Calculated properties

PBE gives Cd5MnSe2Te4 (#8) a volume per atom of 33.2 Å3/atom.
r2SCAN predicts that CdZn2Te3 (P3m1) has a G_Hill of 20.60 GPa, a Young's modulus (Voigt–Reuss–Hill average) of 53.78 GPa, an elastic constant C11 of 76.46 GPa, an elastic constant C12 of 30.98 GPa and an elastic constant C13 of 27.87 GPa.
PET-OMat-S (machine-learned potential) gives Sr3Mg3N4 (#10) (constrained to the Ca3Mg3N4 lattice) a G_Hill of 37.40 GPa, a Young's modulus (Voigt–Reuss–Hill average) of 100.9 GPa, a νH of 0.349, a longitudinal wave speed cL in a polycrystal of 6.326 km s⁻¹, a transverse sound velocity vt of the polycrystalline aggregate of 3.050 km s⁻¹ and a Debye temperature (elastic) of 403.6 K.
As measured, Ga4PAs3 (alloy, F-43m) has a band gap of 1.72 eV (film, photoluminescence). AM05 predicts that Ga4PAs3 (#115) (constrained to the Al4PAs3 lattice) has a calculated lowest direct bandgap of 0.667 eV.
PET-OMat-S+D3(BJ) (machine-learned potential) predicts that In2GaAlAs4 (#115) has a B0 of 62 GPa.
PBEsol gives WMo3N4 (Fmm2) a longest center-to-vertex distance in the Mo coordination polyhedron of 2.194 Å.
MACE-MPA-0 (machine-learned potential) gives rutile iron(II) fluoride (+3.38% shear deformation between [110] and [001]) a lowest zone-center optical phonon frequency (negative if imaginary) of 71.35 cm-1.
rVV10 predicts that Sn2SSe (Pmn21) has a hole conductivity effective mass (directional harmonic mean) of 0.300 mₑ.
r2SCAN predicts that In4Se3S (#221) (-1.5% [111] uniaxial strain) has a density of electronic states g(E) within roughly 0.2 eV on either side of the Fermi level of 0.474 states/eV per atom, a strain-induced change in total energy of 0.485 meV atom⁻¹ and an axial stress under uniaxial loading (tensile positive) of -0.505 GPa.
PBEsol gives CsCl-type MgPd (Pm-3m) (+3% uniaxial strain along [001]) (remark: doubtful) a strain-induced change in total energy of -3.356 meV atom⁻¹.
As measured, AlN (P63mc) has a static permittivity of 8.8 (wurtzite). PBE predicts that wurtzite AlN (P63mc) has a low-frequency dielectric constant of 8.7.
GW (G0W0@PBE) predicts that Sc2InAlN4 (#10) ((001) in-plane biaxial strain of -1.5%) has a calculated Eg of 2.45 eV.
r2SCAN predicts that Tl3SbS3 (#160) has a lowest zone-center optical phonon frequency (negative if imaginary) of 30.44 cm-1, a mean high-frequency relative permittivity of 8.322 and a static refractive index n(0) averaged over directions of 2.885.
revTPSS gives HfZr2CN2 (#156) an electronic density of states at the Fermi level N(EF) of 0.310 states/eV per atom.
GFN1-xTB (tight binding) predicts that Ga5P2As2Sb (R3m) has a volume per atom of 24.3 Å3/atom.
PBEsol predicts that Ti3NiSi4 (#6) ((001) in-plane biaxial strain of +2.25%) has a volume per atom of 13.8 Å3/atom.